Calculated properties

Formula	Space group	Case	Functional	Remark	Result	experiment
Cd3STe2	Imm2, no. 44	(001) in-plane biaxial strain of -3%	LDA	doubtful	direction-averaged hole mass m_h (harmonic mean) 0.119 m₀	-
AuCuFe2O4	P-6m2	+2.4% biaxial strain in the (0001) plane	HSE12	-	calculated electronic band gap 1.59 eV	-
tin lead silicide (Sn3Pb2Si3)	P3m1, no. 156	at 4 gigapascals	r2SCAN	-	a 4.302 Å; c-axis length 14.20 Å; mass density 6.234 g/cm3; avg. NN distance r_NN 2.581 Å; minimum distance from Pb to its nearest neighbors 2.631 Å; maximum first-shell bond length around lead 2.856 Å	-
Li2MgF4	Cmmm	-	ωB97X	-	calculated minimum direct energy gap 15.27 eV	-
tantalum tungsten sulfide (TaW3S8)	P-6m2, no. 187	-	N12	-	calculated electronic band gap 0.00 eV	-
RaCr2Bi2 intermetallic	I4/mmm, no. 139	at 2 gigapascals	HSE06	-	calculated electronic band gap 0.00 eV	-
cadmium beryllium zinc sulfide (CdBe2ZnS4)	P3m1, no. 156	-	SevenNet-l3i5 (machine-learned potential)	-	bulk modulus 75 GPa	-
BaCa3Mg4Bi4H4	I4mm	-	HSE06	-	calculated minimum direct energy gap 0.585 eV	-
AlGeO6Ta	P42nm, no. 102	-	r2SCAN	-	electron band mass 0.75 m₀	-
AgCu2Bi4	R-3m	-	r2SCAN+SOC	doubtful: it relaxed to a cell whose proportions differ from the given one's by over 8%	average volume per atom 25.0 Å³ per atom	-
Mg2PbZn2Te5	I-4m2	on the lattice of Mg2CdZn2Te5	HSE06	-	calculated minimum direct energy gap 2.164 eV	-
CoIr2Pd2 intermetallic	I4/mmm, no. 139	-	MACE-MPA-0 (machine-learned potential)	-	lowest optical-branch frequency at the BZ center (negative for an imaginary mode) 82.96 cm^-1	-
Ru	Fm-3m	+0.5% biaxial strain in the (111) plane	rSCAN	-	DOS within ~0.2 eV of E_F 1.056 states/eV per atom; mean Fermi velocity ⟨v_F⟩ 7.016 10⁵ m/s; total energy per atom referenced to zero strain 1.444 meV/atom; average in-plane stress (tensile positive) 3.532 GPa	-
rubidium hafnium selenide (Rb4HfSe4)	I-42m, no. 121	(001) in-plane biaxial strain of +0.75%	MACE-MPA-0 (machine-learned potential)	-	total energy per atom referenced to zero strain 0.479 meV/atom; average in-plane stress (tensile positive) 0.199 GPa	-
Co7Rh	Imm2	-	PBEsol+DMFT	-	largest lasting magnetic moment of any d shell in the paramagnetic regime 0.726 μB; instantaneous d-shell moment (maximum over sites) 1.614 μB; m*/m_band 2.031	-
Co2Ni3Pd3 intermetallic	P2/m, no. 10	uniaxial strain ε = -2% along [010]	EAM (force field)	-	total energy per atom referenced to zero strain 2.466 meV/atom; σ (uniaxial, tension positive) -3.263 GPa	-
chromium boride (Cr2B)	Fddd, no. 70	(001) in-plane biaxial strain of +2.4%	PBEsol	-	average volume per atom 9.4 Å³ per atom	unstrained Cr2B (I4/mcm): volume = 9.67 Å³/atom (diffraction)
LaV2O6	C2/m	+3% biaxial strain in the (010) plane, other dimensions held	HSE06	-	net magnetization 0.11 Bohr magnetons per atom	-
uranium antimonide (USb2)	Pa-3, no. 205	-	LDA	doubtful: it includes the strain energy of another functional's geometry	formation energy from the elements 0.46 eV atom⁻¹	USb2 (P4/nmm): formation enthalpy = -0.6071 eV/atom (298.15 K, National Bureau of Standards evaluation of thermochemical data)
brownmillerite Sr2In2O5	Ima2	-1.5% uniaxial strain along [010], other dimensions held	r2SCAN	doubtful	direction-averaged hole mass m_h (harmonic mean) 0.730 m₀	-
indium antimonide (InSb)	Cmcm, no. 63	biaxially strained by +1% in the (010) plane, cell otherwise fixed	PET-MAD-S 1.6 (machine-learned potential)	-	total energy per atom referenced to zero strain 1.447 meV/atom; average in-plane stress (tensile positive) 0.702 GPa	-
Co2AgCu2In intermetallic	P-6m2, no. 187	-	SevenNet-l3i5 (machine-learned potential)	-	lowest optical-branch frequency at the BZ center (negative for an imaginary mode) -67.22 cm^-1	-
magnesium mercury sulfide (MgHgS2)	Cm, no. 8	(001) in-plane biaxial strain of +2%	HSE06	-	maximum first-shell bond length around mercury 2.583 Å; relative change in the (001) interplanar spacing -2.552 %	-
β-OPb	-	at 3 gigapascals	r2SCAN+rVV10	-	average volume per atom 17.7 Å³ per atom	OPb (Pbcm) at ambient pressure: volume = 19.30 Å³/atom (diffraction)